HSE06 hybrid DFT run on tetragonal Ni2CoSb (P4/mmm) finished: density of states N(E) averaged over approximately EF ± 0.4 eV = 0.510 states/eV per atom
DFT (PBEsol) run on orthorhombic Pd6Pt8CuMn (Cmmm) finished: E_f = -0.11 eV per atom
HSE06 hybrid DFT run on Mg2HgZn2Te5 (Imm2) finished: E_f = -0.71 eV per atom
DFT (PBEsol) run on Li3CuAgO4 (Cm) finished: mean atomic volume = 10.4 A^3/atom
optPBE-vdW run on cubic Zn2Zr3O (P4132) (remark: doubtful: it includes the strain energy of another functional's geometry) finished: E_f = -1.11 eV per atom
DFT (PBEsol) run on monoclinic SnBi4SiO10 (Cm) finished: CBM effective mass = 0.54 m_e
r2SCAN meta-GGA run on Co5Ge3 (P63/mcm), Pb substituting for Ge, 1 in 12 finished: length of lattice vector a = 6.948 angstrom, unit cell dimension c = 4.802 angstrom, mean dopant–neighbour distance over the 9 closest atoms = 2.641 angstrom, change in cell volume per atom = 3.794 %
PET-MAD-S 1.6 (machine-learned potential) run on trigonal ZnHgBe2Te4 (P3m1) finished: elastic stiffness coefficient c44 = 21.42 GPa, Hill-averaged Poisson ratio = 0.281, longitudinal sound velocity vl (polycrystalline) = 3.640 km/s, shear sound speed (polycrystalline) = 2.010 km/s, Debye temperature derived from elastic moduli = 221.8 K
MS1 run on GaTi2C MAX phase, In replacing Ti, 1 out of 16 finished: density of states N(E) averaged over approximately EF ± 0.4 eV = 0.347 states/eV per atom
DD-RSH-CAM run on cotunnite HfO2 (Pnma) finished: theoretical max. energy gap near EF = 5.910 eV, theoretical HOMO-LUMO gap = 5.910 eV [expt.: HfO2 (monoclinic, P21/c): band gap 5.7 eV]
PET-OMat-S (machine-learned potential) run on Pt5B2 (C2/c) finished: E_f = -0.21 eV per atom
rev-vdW-DF2 run on orthorhombic Au5Pt5Ba2 (Pmmm) finished: E_f = -0.49 eV per atom
optB88-vdW run on SrAgO2 (C2/m), Hg substituting for Ag (10-fold site), 1 in 6 (remark: doubtful: it includes the strain energy of another functional's geometry) finished: substitution energy = -0.35 eV
DFT (PBEsol) run on tetragonal Cu8Si (100) (I4/mmm), 3.8 Å slab finished: theoretical E_gap = 0.00 eV
HSEsol run on orthorhombic GaIn3P4 (Pmm2) finished: theoretical max. energy gap near EF = 1.443 eV, theoretical HOMO-LUMO gap = 1.443 eV [expt.: In0.75Ga0.25P (P63mc): band gap 1.6 eV (nanostructure, 10 K, photoluminescence assigned to band-to-band emission)]
DFT (PBEsol) run on D019 Fe3Ga (P63/mmc), Ru substituting for Fe, 1 in 18 finished: density of states N(E) averaged over approximately EF ± 0.4 eV = 0.818 states/eV per atom, spin polarization around the Fermi energy = -3.25 %, cell spin magnetic moment = 36.69 Bohr magnetons, maximum site-projected spin moment = 2.242 Bohr magnetons
HSE06 hybrid DFT run on CdInAsS (R3m), (11-20) surface, 8.5 Å film finished: valence band maximum below the vacuum level = 5.88 eV
r2SCAN meta-GGA run on rhombohedral ScSiSe3 (R-3), nanosheet, 1-layer (remark: doubtful) finished: mh* (harmonic average over directions) = 0.321 m_e
r2SCAN+rVV10 run on tetragonal Hg2CuBS4 (I-4) finished: CBM effective mass = 0.11 m_e
r2SCAN meta-GGA run on monoclinic Zn3Cu2Au4 (010) (C2/m), 5.7 Å slab finished: theoretical E_gap = 0.00 eV
rVV10 run on monoclinic WNbS2Te2 (Cm), nanosheet, 1-layer (remark: doubtful) finished: work function Φ = 5.05 eV
GW (G0W0 from r2SCAN) run on monoclinic GaAl3Te10 (Cm) finished: theoretical E_gap = 1.48 eV
r2SCAN+D3(BJ)-ATM+SOC run on monoclinic Ga2MgAg2Y2 (C2/m) finished: density of states N(E) averaged over approximately EF ± 0.4 eV = 0.524 states/eV per atom, formation energy referenced to the C2/m phases of Y2Ag2Ga3 and Y2Ag2Mg3 = -22.41 meV atom⁻¹
BEEF-vdW run on orthorhombic AlAuMoTi (Pmmm), neutral He interstitial, relative to the pure elements, supercell of 32 atoms (remark: doubtful: it includes the strain energy of another functional's geometry) finished: formation energy = 4.64 eV
r2SCAN+SOC run on tetragonal In2AgCa3 (110) (P4/mmm), 5.2 Å slab (remark: doubtful: it includes the strain energy of another functional's geometry) finished: surface energy γ = 0.64 J m-2
r2SCAN-L run on TiAg, (101) film, about 14 Å thick, with Au for the outermost Ag finished: density of states N(E) averaged over approximately EF ± 0.2 eV = 0.731 states/eV per atom
DFT (PBEsol) run on hexagonal NiFe2Mn (P-6m2) (remark: doubtful; without LO-TO splitting) finished: maximum zone-center phonon frequency (no LO-TO splitting) = 308 cm^-1
HSE06 hybrid DFT run on trigonal Sn2Ti6O (0001) (P-3m1), 14.2 Å slab (remark: doubtful: it includes the strain energy of another functional's geometry) finished: surface energy γ = 2.04 J m-2
optPBE-vdW run on rhombohedral Co2IrSc4 (0001) (R-3m), 14.2 Å slab finished: work function Φ = 3.03 eV
MACE-MPA-0 (machine-learned potential) run on monoclinic Zn4La4SiGe3 (C2) finished: E_f = -0.66 eV per atom
HSE06 hybrid DFT run on orthorhombic La2MgSr8Ba (Imm2) (remark: doubtful: it includes the strain energy of another functional's geometry) finished: E_f = 0.13 eV per atom
r2SCAN meta-GGA run on TaRuCo2 (I4/mmm) finished: density of states N(E) averaged over approximately EF ± 0.4 eV = 0.916 states/eV per atom